First-principles data

## Ti4BiSb3 [R3, No. 146]
HSE results
volume: 19.7 Å³ per atom

## Fe5NiB6 [Amm2, No. 38], Se(B) defect (site 1 of 4), 1 in 18
GGA-PBEsol results
lattice constant a: 9.349 Å
lattice constant b: 2.805 Å
lattice constant c: 7.293 Å
mean distance from the doped site to its 9 nearest neighbours: 2.226 Å
change in volume per atom: 3.527 %

## MgZn2Se3(100) surface [I-4m2, No. 119], 4.0 Å film
GGA-PBEsol results
calculated smallest direct gap: 2.520 eV

## orthorhombic Cu2GeSe3
r²SCAN results
lattice constant a: 3.986 Å
lattice constant b: 11.73 Å
lattice constant c: 5.541 Å
density: 5.600 g/cm³
mean distance to the nearest neighbour: 2.386 Å
shortest distance between two atoms: 2.375 Å
experimental value: a = 5.589, c = 5.485 Å (298 K, on the paper's own axes), density = 5.57 g/cm³

## Ge6C [C2/m, No. 12], As(Ge) defect (site 5 of 6), 1 in 24
HSE results
density of states within about 0.4 eV of the Fermi level: 0.086 states/eV per atom

## Sr3Ga3Al2 [P2_1/m, No. 11], Sr(i)⁰ defect, 32-atom cell
r²SCAN results
density of states within about 0.4 eV of the Fermi level: 0.311 states/eV per atom

## PdNiGe [P4/nmm], As substituting for Ge, 1 in 8
WC results
density of states within about 0.4 eV of the Fermi level: 0.326 states/eV per atom

## GeS, In(Ge) defect in a sheet, 1 in 16
r²SCAN results
remark: doubtful
electron affinity: 5.08 eV

## Nb3S [Pm-3n, No. 223]
PBEsol+DMFT results
largest lasting moment of a d shell in the paramagnet: 0.000 μB
largest instantaneous moment of a d shell: 1.715 μB
mass enhancement of the quasiparticles: 1.088

## MnAgAl2(110) surface [P4/mmm, No. 123], 5.9 Å film
PBEsol+DMFT results
largest lasting moment of a d shell in the paramagnet: 3.290 μB
largest instantaneous moment of a d shell: 3.472 μB

## PtCu3Zn4 [Pmma, No. 51], C(i)⁰ defect, 32-atom cell, from the pure elements
MACE-MPA-0 (machine-learned potential) results
formation energy: 2.93 eV

## W2Pt4Ni3(001) surface [C2/m, No. 12], 15.1 Å film
r²SCAN results
density of states within about 0.2 eV of the Fermi level: 0.587 states/eV per atom

## YAg7Al5 [C2, No. 5], Si(Al) defect (next to 6 Ag and 4 Al), 1 in 10
GGA-PBEsol results
substitution energy: 0.55 eV

## PbCdSnTe3 [Imm2, No. 44]
vdW-DF2 results
remark: doubtful: it includes the strain energy of another functional's geometry
formation energy: -0.27 eV per atom

## Ag4Cu(110) surface [Pmmm, No. 47], 9.1 Å film
SevenNet-l3i5 (machine-learned potential) results
surface energy: 0.71 J/m²

## wurtzite-derived Zn2PN3, Ni(P) defect, 12.5% Ni
HSE results
calculated widest gap near the Fermi level: 2.062 eV
calculated gap between filled and empty levels: 1.078 eV
net spin moment of the cell: 1 μB
largest spin moment on one atom: 0.843 μB
experimental value: undoped Zn2PN3 (Cmc21): band gap = 4.2 eV (powder, N K-edge X-ray emission and absorption spectroscopy)

## scheelite HfGeO4, Mn(Ge) defect, 1 in 4
r²SCAN results
substitution energy: 0.58 eV

## hexagonal Gd2O3 [P-3m1], (11-20) surface, 7.4 Å film
GGA-PBEsol results
largest spin moment on one atom: 6.826 μB

## Zr3Te2 [I4/mmm, No. 139]
rVV10 results
density of states within about 0.4 eV of the Fermi level: 0.793 states/eV per atom

## Zr2Ti2C3(010) surface [C2/m, No. 12], 6.5 Å film
GGA-PBEsol results
surface energy: 3.15 J/m²

## InGeS3 [C2/m]
rVV10 results
remark: doubtful
hole mass (harmonic mean over directions): 0.596 m_e

## Ag2PbBr4 [C2/m, No. 12]
GGA-PBEsol results
volume: 30.2 Å³ per atom

## SrMg2Au4Al [R-3m, No. 166]
HSE results
density of states within about 0.4 eV of the Fermi level: 0.305 states/eV per atom

## Ba2HgAsSb [P21/m]
HSE results
lattice constant a: 8.177 Å
lattice constant b: 4.742 Å
lattice constant c: 10.03 Å
density: 5.996 g/cm³
mean distance to the nearest neighbour: 2.870 Å
β of the conventional cell: 106.8 °